## Ag3Ge (space group Pm-3m)
GGA-PBEsol results
electron-phonon coupling strength λ: 0.543
electron mean free path (EMFP) at 300 K: 8.350 nm

## trigonal CsKBaMnBr6 (space group P3m1)
HSE results
mean atomic volume: 42.3 Å^3/atom

## tetragonal Rb2In2PbSn (space group P4mm)
DFT-LDA results
isotropic shear modulus μ (Hill approximation): 10.51 GPa
E_Hill: 27.37 GPa
elastic constant C11: 40.46 GPa
elastic constant C12: 23.23 GPa
elastic constant C13: 13.21 GPa
elastic constant C33: 32.09 GPa

## SiGe (space group Fmmm), at 3 GPa
r²SCAN results
mean atomic volume: 21.8 Å^3/atom

## hexagonal YAgSi (space group P63mc)
r²SCAN results
DOS within ~0.2 eV of E_F: 0.148 states/eV per atom
isotropically averaged Drude plasma energy: 1.626 eV
intraband plasma energy for polarisation parallel to the basal plane: 1.844 eV
bare c-axis plasma frequency ω_p,c: 1.064 eV
⟨ρλ⟩ (orientational average): 89.88 10⁻¹⁶ Ω m²
basal-plane ρλ: 71.95 10⁻¹⁶ Ω m²

## Ti2WC2Si (space group P3m1)
DFT-LDA results
DOS within ~0.4 eV of E_F: 0.398 states/eV per atom

## hexagonal Ti2Cu3Ag (space group P-6m2)
SCAN results
remark: doubtful: it includes the strain energy of another functional's geometry
ΔH_f: -0.06 eV/atom

## orthorhombic Mo3Al5 (space group Cmmm)
GAM results
remark: without LO-TO splitting
highest optical phonon frequency at Γ: 417 cm-1

## orthorhombic Tl2O2ClI (space group Pmm2), +3.6% (001) biaxial strain, out-of-plane dimension fixed
r2SCAN+D3(BJ) results
remark: without LO-TO splitting
highest optical phonon frequency at Γ: 481 cm-1

## rhombohedral SrAg2PbCl6 (space group R-3), under an applied pressure of 4.5 GPa
r2SCAN+rVV10 results
mean atomic volume: 24.4 Å^3/atom

## Hf2Zr8CuAu (space group I4/mmm)
r²SCAN results
mean atomic volume: 21.7 Å^3/atom

## tetragonal In4GaP4As (space group I-4m2), under an applied pressure of 0.5 GPa
DSH results
computed E_gap: 1.36 eV

## rutile SnO2 (space group P42/mnm), (100) in-plane biaxial strain of +0.75%
OFR2 results
mean atomic volume: 12.2 Å^3/atom
expt.: unstrained SnO2 (P42/mnm): volume = 11.97 Å³/atom (diffraction)

## tetragonal CaIrNiP2 (space group I-4m2)
DFT-LDA results
ΔH_f: -0.88 eV/atom

## Pt2CuB (space group P-3m1), on the lattice of Pt2AgB
DFT-LDA results
DOS within ~0.2 eV of E_F: 0.285 states/eV per atom
Fermi velocity averaged over the Fermi surface: 6.503 10⁵ m/s

## triclinic Cu2AlGaSTe3 (space group P1)
r2SCAN+D3(BJ)-ATM results
directionally averaged hole effective mass (harmonic mean): 0.300 m_0

## Sr3CaHg8 (space group Cm)
HSE results
computed E_gap: 0.00 eV

## rhombohedral Ag3TaSSe3 (space group R3m)
DD-RSH-CAM results
computed direct gap E_g,dir: 3.732 eV

## orthorhombic Ga2AsSb (space group Pmm2)
M06-SX results
computed E_gap: 0.64 eV
expt.: GaAs0.5Sb0.5 (alloy, F-43m): band gap = 0.81 eV

## rhombohedral YZn2SbO6 (space group R3)
r²SCAN results
remark: without LO-TO splitting
highest optical phonon frequency at Γ: 704 cm-1

## tetragonal CaPb4S5 (space group I4/m)
GGA-PBEsol results
ΔH_f: -0.89 eV/atom

## rhombohedral Ba2LaTaO6 (space group R-3), under uniaxial strain of +1.6% in the [1-100] direction
HSE results
remark: doubtful: the cells may differ in a second way, such as a distortion that only some of them made, so their differences needn't come from the stated change
frequency of the lowest Γ-point optical mode (negative values denote imaginary frequencies): 65.57 cm-1

## orthorhombic Sc2TiN3 (space group Immm), in the Sc2ZrN3 lattice
r²SCAN results
frequency of the lowest Γ-point optical mode (negative values denote imaginary frequencies): 130.3 cm-1

## monoclinic CsLiTeBr4Cl2 (space group C2)
GGA-PBEsol results
isotropic shear modulus μ (Hill approximation): 4.32 GPa
E_Hill: 11.52 GPa
ω_max(Γ) of the simulation cell: 279.2 cm-1
enthalpy of mixing ΔH_mix from the P312 end members CsLiTeCl6 and CsLiTeBr6: -0.633 meV atom⁻¹
Poisson's ratio (Voigt–Reuss–Hill average): 0.333
aggregate compressional wave velocity V_P: 2.257 km/s